Calculated properties

mBEEF gives MnRuI6 (C2/m) a total magnetic moment per atom of 0.79 μB per atom.
PET-MAD-S 1.6 (machine-learned potential) gives MgRh₄Al₃ (P4/mmm, tetragonal) a V/N of 13.5 Å³/atom.
r2SCAN meta-GGA gives PdAgZnAl (P4₂/mmc, tetragonal) (remark: doubtful) a DOS within ~0.4 eV of E_F of 0.235 states/eV per atom and an energy relative to the F-43m ordering of 1.788 meV atom⁻¹.
MACE-MPA-0 (machine-learned potential) gives TiMnRh₂ (P4/mmm, tetragonal) (remark: not the ground state) an elastic constant C44 of 102.7 GPa, a ν (Hill average) of 0.365, a polycrystalline P-wave velocity of 5.489 km/s, a transverse acoustic velocity v_T in polycrystalline form of 2.528 km/s and a Debye temperature (elastic) of 348.4 K.
MS-PBEl gives HfCrNb2C4 (C2/m) (spins alternating (110) planes) (remark: doubtful: it includes the strain energy of another functional's geometry) an E − E(FM start) of 65.16 meV per Cr atom.
rVV10 gives C₁₈H₁₀Br₂N₂O₄ (P2₁/c, monoclinic) a V/N of 11.0 Å³/atom. In the lab, it shows a volume of 11.17 Å³/atom (298 K, diffraction).
DFT (PBEsol) predicts that Zr₅N₄ (I4/m, tetragonal) has a formation energy per atom of -1.80 eV per atom.
SG4 gives Cu₂SnS₂Te (Imm2, orthorhombic) a formation energy per atom of -0.22 eV per atom.